Computed values

In experiments on NbYO4 (C2/c), the band gap is 4.55 eV (monoclinic fergusonite, powder, UV-vis diffuse reflectance). Calculations on M-NbYO4 with r²SCANh yield a calculated band gap of 5.05 eV.

Calculations on ordered In1.5Al0.5O3 (Cmc21, no. 36) with DFT-HSE06 (remark: doubtful: the result may have an error that comes from the set-up or the analysis) yield a mean distance from the In site to its 7 nearest neighbours of 2.324 Å.

With TM, we obtain for PdCuSb4 (P4/mmm) a volume of 22.9 Å³/atom.

Calculations on TiHgCu2S2Se2 (Fmm2, no. 42) with DFT-PBEsol yield a volume of 21.2 Å³/atom.

With PET-OMAD-S (machine-learned potential), we obtain for NaCuSe (P63/mmc) an elastic constant C44 of 13.21 GPa, a Poisson's ratio (Hill average) of 0.277, a longitudinal speed of sound in a polycrystal of 3.910 km/s, a transverse speed of sound in a polycrystal of 2.171 km/s and an elastic Debye temperature of 266.3 K.

When Cd0.2Zn0.8Se (alloy, zincblende, F-43m) is measured, the band gap is 2.37 eV (film, 300 K, spectroscopic ellipsometry). Calculations on ordered Cd0.2Zn0.8Se (I-4m2, no. 119) with DFT-HSE06 yield a calculated smallest direct gap of 2.104 eV.

With DFT (LDA), we obtain for CuP2VS6 (P2/c, no. 13) (remark: not the ground state; doubtful: it includes the strain energy of another functional's geometry) an energy of formation of -0.46 eV/atom.

Calculations on MoMg3N3 (Cmcm, no. 63) (+1.6% (001) biaxial strain) with PET-OMAD-S (machine-learned potential) (remark: doubtful: it relaxed to a cell whose proportions differ from the given one's by over 8%) yield a volume of 12.4 Å³/atom.

Calculations on Ni3Pt2Pd3 (R3m, no. 160) (spin-unpolarized) with DFT-PBEsol yield a calculated band gap of 0.00 eV.

Calculations on SrNaSb (P63/mmc, no. 194) (-0.5% strain applied along the [1-100] axis) with rSCAN yield an energy relative to the unstrained cell of 0.020 meV/atom and a uniaxial stress, positive in tension of -0.037 GPa.

In experiments on MnSe (Fm-3m), the formation enthalpy is -154.81 kJ/mol. Calculations on MnSe (P63/mmc, no. 194) with RPA@PBEsol (remark: not the ground state; doubtful: it includes the strain energy of another functional's geometry) yield an energy of formation of -0.55 eV/atom.

Calculations on ordered Mg0.5Cd0.5O (Pmmn, no. 59) with DFT-r2SCAN yield an energy of formation of -2.08 eV/atom.